Computed values

Q: What does r2SCAN+D3(BJ) give for InB2N2Sb [P3m1] (at 6 GPa)?
A: The cell length a is 2.761 Å, the unit-cell edge length c is 10.42 Å, the theoretical density is 6.907 g/cc, the average distance from each atom to its closest neighbor is 1.858 Å, the minimum first-shell distance around N is 1.607 Å and the maximum first-shell N–neighbour separation r_max is 1.652 Å.

Q: What does LAK give for Ti4WC5 [R-3m]?
A: The DOS within ~0.2 eV of E_F is 0.195 states/eV per atom.

Q: What does GFN1-xTB (tight binding) give for Ga2PAs [P3m1, #156]?
A: The cell volume per atom is 23 Å3/atom.

Q: What does DFT-PBEsol give for InGaAl2P4 [R3m, #160] (-0.75% axial strain in the [0001] direction)?
A: The mean ε_trans is 0.168 %.

Q: What does optB88-vdW give for SnSe [Cmcm] (-1.5% uniaxial strain along [100], other dimensions held) (remark: doubtful: the k-points may have missed a band edge, or a crossing of bands)?
A: The harmonic average of the effective mass of holes over crystal directions is 0.136 m0.
In experiments on unstrained SnSe (orthorhombic, Pnma), the hole mass is 0.15 m_e (density-of-states).

Task: estimate the DFT-PBEsol result for SnSi5 [P3m1].
Answer: VRH shear modulus G 46.14 GPa, E_Hill 115.9 GPa, elastic stiffness c11 141.6 GPa, elastic stiffness c12 50.97 GPa, elastic stiffness c13 40.14 GPa and elastic stiffness c33 166.1 GPa

Task: estimate the SevenNet-l3i5+D3(BJ) (machine-learned potential) result for La2O2Te [I4/mmm, #139] (keeping the Gd2O2Te lattice).
Answer: lowest optical phonon frequency at Γ (imaginary shown as negative) 107.0 1/cm

Task: estimate the DFT-PBEsol result for IrFeCoSi [F-43m, #216].
Answer: DOS within ~0.2 eV of E_F 1.109 states/eV per atom, mean Fermi velocity ⟨v_F⟩ 2.366 10⁵ m/s, DOS spin polarization near E_F -61.28 % and largest on-site spin moment 2.675 μ_B

Q: What does DFT (LDA) give for RuNb3O8 [Immm, #71]?
A: The ΔH_f is -2.7 eV/atom.

Task: estimate the PET-OMAD-S (machine-learned potential) result for TaRu3C4 [Cmmm] (remark: without LO-TO splitting).
Answer: highest optical phonon frequency at Γ 679 1/cm

Q: What does DFT-PBEsol give for Mo2Ti2Si3Ge [Pm, #6] ((001) biaxial strain, ε = -1%)?
A: The maximum first-shell Ge–neighbour separation r_max is 2.989 Å and the perpendicular strain ε_⊥ along the (001) normal is 0.916 %.

Task: estimate the PET-MAD-S 1.6 (machine-learned potential) result for anti-CdCl2-type Cs2O [R-3m, #166] ((0001) biaxial strain, ε = -2.25%) (remark: doubtful: it relaxed to a cell whose proportions differ from the given one's by over 8%).
Answer: strain energy per atom 1.667 meV atom⁻¹ and average in-plane stress (tensile positive) -0.384 GPa

Q: What does DFT-PBE give for HfCo2 [Fd-3m, #227] (at p = 12 GPa)?
A: The cell volume per atom is 13 Å3/atom.
Measurements on HfCo2 (Fd-3m) at ambient pressure find a volume of 13.68 Å³/atom (diffraction).

Q: What does SevenNet-0 (machine-learned potential) give for GeHf2O6 [C222, #21] (at p = 0.5 GPa)?
A: The cell volume per atom is 22 Å3/atom.

Task: estimate the hybrid DFT (HSE06) result for In3Ga3NAs5 [Pm, #6] (remark: doubtful: the step to a band edge, which was taken from another method's bands, may not hold here).
Answer: theoretical electronic band gap 0.0 eV

Task: estimate the DFT-PBEsol result for Hf2P2S [P-3m1, #164].
Answer: ΔH_f -0.9 eV/atom

Q: What does PET-OMAD-S (machine-learned potential) give for Nb3AsP2 [C2, #5]?
A: The ΔH_f is -1.0 eV/atom.

Q: What does DFT (r2SCAN) give for Ru2B3 [P63/mmc, #194] ((0001) biaxial strain, ε = +0.5%)?
A: The DOS within ~0.2 eV of E_F is 0.193 states/eV per atom, the strain energy per atom is 0.960 meV atom⁻¹ and the average in-plane stress (tensile positive) is 3.049 GPa.

Task: estimate the DFT (r2SCAN) result for AlBP2 [P3m1].
Answer: DOS within ~0.2 eV of E_F 0.274 states/eV per atom

Q: What does DFT-PBEsol give for AgCuS [Cmcm] (at 10 GPa)?
A: The cell volume per atom is 14 Å3/atom.
In experiments on AgCuS (Cmcm) at ambient pressure, the volume is 18.00 Å³/atom (diffraction).

Q: What does DFT-PBE give for Ti3Si3S2O2 [C2, #5] (remark: doubtful)?
A: The DOS within ~0.2 eV of E_F is 0.374 states/eV per atom.

Q: What does DFT-PBE give for Sr2IrNiO6 [I4/m, #87] (at p = 8 GPa)?
A: The volume strain ε_V is -4.984 %.

Q: What does DFT-PBE give for PdSe2 [Pa-3]?
A: The cell length a is 6.268 Å, the theoretical density is 7.131 g/cc and the average distance from each atom to its closest neighbor is 2.499 Å.
As measured, PdSe2 (distorted pyrite-type orthorhombic, Pbca) has a density of 6.77 g/cm³.

Task: estimate the DFT (LDA) result for NaFeO2 [R-3m, #166].
Answer: cell length a 2.855 Å, unit-cell edge length c 15.22 Å, theoretical density 5.140 g/cc, average distance from each atom to its closest neighbor 2.004 Å, minimum first-shell distance around Fe 1.915 Å and maximum first-shell Fe–neighbour separation r_max 1.915 Å
Measurements on it find a = 3.03, c = 15.96 Å (F5_1 type). Measurements on NaFeO2 (phase not stated) find a density of 4.05 g/cm³.